crystal & space group & case & functional & remark & theoretical electronic band gap [eV] & observed \\
\hline
Ti3Pt4 & I4/mmm & - & HISS & - & 0.00 & - \\
Ca3SeC3 & Cmmm & ε_[010] = +0.5%, uniaxial & r2SCAN & - & 0.55 & - \\
MgIn2SiN4 & I-42m & - & HISS & - & 3.23 & - \\
Cs2CdS2 & Ibam & (010) in-plane biaxial strain of -1.6% & r2SCAN+D3(BJ)-ATM & - & 2.89 & - \\
CdP2 & I4122 & - & TASK & - & 1.32 & CdP2 (P43212): band gap 2.02 eV (single crystal, 293 K) \\
ZnS (zinc sulphide) & P3m1 & - & DD-r2SCANH & - & 3.91 & ZnS (sphalerite, F-43m): band gap 3.6 eV \\
Ge2N2O & Cmc21 & +2% uniaxial strain along [010] & HSE06 & - & 4.41 & - \\
GeSb2S2Te2 & R3m & +3.6% shear, axes [11-20] and [0001] & r2SCAN+rVV10 & - & 0.00 & - \\
SrInAlTeSe3 & Aem2 & - & HISS & - & 2.46 & - \\
BaGeSb & P-6m2 & - & HSE03 & - & 0.00 & - \\
orthorhombic copper germanate & Pmma & - & HSE06 & not the ground state & 3.33 & band gap 3.5 eV (orthorhombic chain germanate, optical absorption) \\
TbSH & P4/nmm & - & r2SCAN & - & 0.00 & - \\
K4CdP2 & R-3m & - & DD-RSH-CAM & - & 2.01 & - \\
Al2ZrO5 & Cmcm & (001) in-plane biaxial strain of -1% & HSE06 & - & 6.49 & - \\
β-molybdenum digermanide & - & +4.5% shear, axes [001] and [100] & MS-B86bl & - & 0.00 & unstrained MoGe2 (phase not stated): band gap 0 eV (metallic, no gap) \\
Pb4CGe3 & P-4m2 & (001) in-plane biaxial strain of +3% & vdW-DF3-opt2 & - & 0.00 & - \\